BMg2Pt4Zn2 (space group I4/mmm) by vdW-DF2 -> theoretical electronic band gap 0.00 eV
AlInS3 (space group R3c) by PET-OMAD-S (machine-learned potential) -> formation energy from the elements -0.81 eV per atom
S2TeZn3 (space group P3m1), under biaxial strain of -1% in the (0001) plane by GLLB-SC -> theoretical lowest direct bandgap 0.805 eV
MnTe (space group Cmc21), +2.4% uniaxial strain along [100] by MACE-MPA-0 (machine-learned potential) -> mean atomic volume 33.5 Å3/atom [lab value: unstrained MnTe (P63/mmc): volume = 25.08 Å³/atom (diffraction)]
GeInN2Ti4 (space group P-6m2) by PBEsol -> ρ(300 K) 28.2 micro-ohm cm
CoGa2Ni (space group P4/mmm) by rSCAN -> net magnetization 0.28 μB per atom
ClI3Sb4Se4 (space group Cm) by MACE-MPA-0+D3(BJ) (machine-learned potential) -> mean atomic volume 30.9 Å3/atom
Ca3CdO4 (space group Pmmm), under biaxial strain of -0.5% in the (001) plane by r²SCAN+D3(BJ)-ATM -> mean atomic volume 13.3 Å3/atom